* Mn$_2$LuPbTe$_8$ (space group P4mm), pH: 7: a Pourbaix diagram (r2SCAN+rVV10, with tabulated energies of ions and oxides) Gibbs free energy relative to the stable Pourbaix phases at 1.23 V and pH 7 3.72 eV per atom, proportion of atoms other than O and H forming aqueous or gaseous species at 1.23 V and pH 7 62 %, V(O-containing solid products)/V(parent) at pH 7, E = 1.23 V 0.4